DFT results

As measured, SrPbO3 (Pnma) has a band gap of 1.76 eV (optical). orthorhombic strontium plumbate was studied in DFT-HSE06, where its calculated bandgap energy equals 1.41 eV.

The (10-1) surface of BiPd2O4 (space group P-1) was studied in DFT-r2SCAN, where its surface energy σ equals 1.10 J m-2.

Within r2SCAN+rVV10, Ba2O (space group #166) (remark: the magnetic order is undecided) is found to have a total magnetic moment per atom of 0.08 μ_B/atom.

Within r2SCAN+U, a neutral O vacancy in TiNb3O6 (space group R-3) (O-rich) is found to have a formation energy E_f of 6.02 eV.